Volume, by material and method

hexagonal K3Bi (P63/mmc)
- calculated, PBE: 46.37 Å³/atom
- calculated, HSE06: 45.55 Å³/atom
- calculated, PET-MAD-S 1.6 (machine-learned potential): 43.46 Å³/atom
- calculated, PBEsol: 44.12 Å³/atom
- calculated, LDA: 41.03 Å³/atom
- measured: 45.17 Å³/atom (diffraction)

rhombohedral Pr2Fe17
- calculated, r2SCAN: 14.27 Å³/atom
- measured: 13.95 Å³/atom (diffraction)

C12H4N2S2 (P-1)
- calculated, rVV10: 12.09 Å³/atom
- calculated, r²SCAN+D3(BJ): 12.13 Å³/atom
- calculated, HSE06+D3: 12.86 Å³/atom
- calculated, r²SCAN+rVV10: 11.98 Å³/atom
- measured: 12.47 Å³/atom (150 K, diffraction)

BaCoF4 (Cmc21)
- calculated, PBE0: 15.23 Å³/atom
- calculated, LDA: 13.59 Å³/atom
- calculated, r2SCAN: 14.83 Å³/atom
- calculated, HSE06: 15.26 Å³/atom
- calculated, PBE: 15.53 Å³/atom
- measured: 15.11 Å³/atom (296 K, diffraction)
- measured: 15.02 Å³/atom (diffraction)